First-principles data

At the r2SCAN, at 300 K with vibrations level, intermetallic MgIrSn in F-43m shows a V(300 K) from r2SCAN with phonon contributions of 20.40 Å³/atom.
According to HSE06+D3, sodium tantalum telluride (NaTaTe2) in P63/mmc has a theoretical Eg^dir of 1.45 eV, a volumetric mass density of 8.25 g/cc and an energy relative to competing phases of -2 meV/atom.
According to r2SCAN, CrSiP in C2/m has a volumetric mass density of 4.75 g/cc and an atomization energy per atom of 4.05 eV per atom.
According to r2SCAN+rVV10, intermetallic BaSrPb in Pnma has a net magnetization of 0.00 μB per atom.
According to r2SCAN, zirconium arsenide (Zr3As) in I-4 has a formation energy of -0.82 eV per atom.
According to r2SCAN, for one domain at 0 K, SeO2 in Ama2 has a magnitude of the longitudinal piezoelectric coefficient d33 along c of 44.2 pC/N.
At the r2SCAN+rVV10 level, sodium gold telluride (NaAuTe) in Pmma shows a formation energy of -0.53 eV per atom.
At the r2SCAN+rVV10 level, LaBi3S6 in Pmc21 shows a net magnetization of 0.00 μB per atom.
According to HSE06 with spin-orbit coupling, BiPbO2Br in Amm2 has a HSE06 single-axis weight of the spin polarisation at the bottom of the conduction band of 55 %, a conduction-band-edge spin splitting calculated with HSE06 of 63 meV, a bandgap calculated using HSE06 with SOC of 2.63 eV, a HSE06 spin-splitting energy ΔE at the VBM of 66 meV, a Rashba spin-orbit coupling parameter at the bottom of the conduction band in HSE06 of 0.92 eV Å and an overall weight of one spin axis in the CB-edge spin texture with the HSE06 hybrid functional of 55 %. When BiPbO2Br (alloy, I4/mmm) is measured, the band gap is 2.47 eV (optical absorption edge).
At the r2SCAN+rVV10 level, cesium lead bismuth sulfide (CsPb2BiS4) in R-3m (spin-unpolarized) shows a theoretical Eg^dir of 0.96 eV.
According to PBEsol, intermetallic SrLa5Cd2 in P4/mmm has a logarithmically averaged phonon energy ħω_log of 5.8 meV, a defect-free London length λL of 98 nm, a coherence length ξ of the defect-free superconductor of 20 nm, a superconducting gap anisotropy on the Fermi surface of 37 % and a λ × mean-squared phonon energy of 67 meV².
At the r2SCAN+rVV10 level, RhPtSBr5 in P-1 shows an electron effective mass m* of 1.67 m₀.